{"formula": "AsNb", "sg": "I4₁md", "case": "+2% biaxial strain parallel to (110), zero out-of-plane strain", "xc": "SCAN", "energy relative to the unstrained cell [meV/atom]": 19.04, "mean in-plane stress, positive in tension [GPa]": 7.417}
{"formula": "GeO₄Sn₃", "sg": "Cm", "case": "at a pressure of 2 GPa", "xc": "DFT (PBEsol)", "electron effective mass [electron masses]": 0.28}
{"formula": "NbP", "sg": "Fm3̄m", "xc": "WC", "volume [Å³ per atom]": 15.9}
{"formula": "Al₂AsP", "sg": "P3m1", "case": "in the unit cell of Ga₂PAs", "xc": "HSE06 hybrid DFT", "theoretical band gap [eV]": 2.33}
{"formula": "fersmite (CaNb₂O₆)", "case": "+1.5% biaxial strain parallel to (001), zero out-of-plane strain", "xc": "PET-MAD-S 1.6+D3(BJ) (machine-learned potential)", "energy relative to the unstrained cell [meV/atom]": 3.808, "mean in-plane stress, positive in tension [GPa]": 3.131}
{"formula": "In3Ga2AlAs6", "sg": "P-4m2", "case": "+2.4% uniaxial strain along [100]", "xc": "DFT (PBEsol)", "lattice constant c [Å]": 17.45, "density [g/cm³]": 5.178, "mean distance to the nearest neighbour [Å]": 2.520, "shortest distance from As to its first shell of neighbours [Å]": 2.477, "longest distance from As to its first shell of neighbours [Å]": 2.631, "mean transverse strain [%]": -0.612}
{"formula": "TiO2", "sg": "P3221", "xc": "DFT (PBEsol)", "lowest optical phonon at the zone centre (negative if imaginary) [cm⁻¹]": 16.33}
{"formula": "Mg₂O₆SiTi", "sg": "Cm", "xc": "DFT (PBE)", "volume [Å³ per atom]": 10.1}
{"formula": "Ge₃Sn", "sg": "R3m", "case": "+1% biaxial strain parallel to (0001), zero out-of-plane strain", "xc": "GFN1-xTB (tight binding)", "energy relative to the unstrained cell [meV/atom]": 2.405, "mean in-plane stress, positive in tension [GPa]": 1.422}
{"formula": "S₈Sn₃V", "sg": "P2/m", "xc": "r2SCAN meta-GGA", "density of states within about 0.4 eV of the Fermi level [states/eV per atom]": 0.267, "spin polarisation near the Fermi level [%]": 66.34, "largest spin moment on one atom [μB]": 1.165}
{"formula": "MoNbN2", "sg": "R-3m", "xc": "LAK", "density of states within about 0.2 eV of the Fermi level [states/eV per atom]": 0.668, "mean Fermi velocity [10⁵ m/s]": 5.344}
{"formula": "hexagonal La₂O₃", "measured": "a = 3.938, c = 6.136 Å (hexagonal, precipitate in Ti alloy), density = 6.51 g/cm³ (theoretical full density)", "xc": "DFT (PBEsol)", "lattice constant a [Å]": 3.905, "lattice constant c [Å]": 6.036, "density [g/cm³]": 6.789, "mean distance to the nearest neighbour [Å]": 2.418, "shortest distance from La to its first shell of neighbours [Å]": 2.348, "longest distance from La to its first shell of neighbours [Å]": 2.697}
{"formula": "FeMnSb", "sg": "P6̄2m", "case": "in the unit cell of MnFeAs", "xc": "SCAN", "magnetic moment [μB per atom]": 1.50}
{"formula": "TiVO4", "sg": "Pc", "xc": "MACE-MPA-0 (machine-learned potential)", "remark": "without LO-TO splitting", "highest zone-center phonon [cm⁻¹]": 742}
{"formula": "S₅SeW₃", "sg": "Cm", "case": "biaxial ε_∥ = +3%, (001) plane", "xc": "PBE+D3(BJ)", "remark": "without LO-TO splitting", "highest zone-center phonon [cm⁻¹]": 411}
{"formula": "CuSeS", "sg": "Pca21", "case": "+2% biaxial strain in the (001) plane", "xc": "DFT (PBE)", "lattice constant a [Å]": 6.126, "lattice constant b [Å]": 6.138, "lattice constant c [Å]": 5.889, "density [g/cm³]": 5.237, "mean distance to the nearest neighbour [Å]": 2.284, "shortest distance from Se to its first shell of neighbours [Å]": 2.215}
{"formula": "NbP₂Ta", "sg": "Pmm2", "xc": "r²SCAN+rVV10", "remark": "doubtful", "mean Fermi velocity [10⁵ m/s]": 3.628}
{"formula": "CGa₂S", "sg": "P3m1", "case": "biaxial ε_∥ = +2.4%, (101̄0) plane", "xc": "DFT-LDA", "energy relative to the unstrained cell [meV/atom]": 10.83, "mean in-plane stress, positive in tension [GPa]": 4.453}
{"formula": "Hf2SnSiO8", "sg": "I-4m2", "case": "+2% biaxial strain in the (001) plane", "xc": "r2SCAN meta-GGA", "strain normal to the (001) plane [%]": -1.224}
{"formula": "CuGaSSe", "sg": "Cc", "xc": "DFT (PBEsol)", "formation energy [eV per atom]": -0.54}
{"formula": "Li2AgBi", "sg": "F-43m", "measured": "a = 6.736 Å (diffraction)", "xc": "r2SCAN meta-GGA", "lattice constant a [Å]": 6.781, "density [g/cm³]": 7.046, "mean distance to the nearest neighbour [Å]": 2.936, "shortest distance from Ag to its first shell of neighbours [Å]": 2.936, "longest distance from Ag to its first shell of neighbours [Å]": 2.936}
{"formula": "FeNiSi2", "sg": "P21", "case": "-4.5% biaxial strain in the (001) plane", "xc": "DFT-LDA", "energy relative to the unstrained cell [meV/atom]": 63.31, "mean in-plane stress, positive in tension [GPa]": -22.44}
{"formula": "C₅Si₄Sn", "sg": "R3m", "case": "applied [11̄00]–[0001] shear of +4.5%", "xc": "GFN1-xTB (tight binding)", "electron effective mass [electron masses]": 0.68}
{"formula": "AlAsInP", "sg": "R3m", "xc": "GFN1-xTB (tight binding)", "remark": "without LO-TO splitting", "highest zone-center phonon [cm⁻¹]": 386}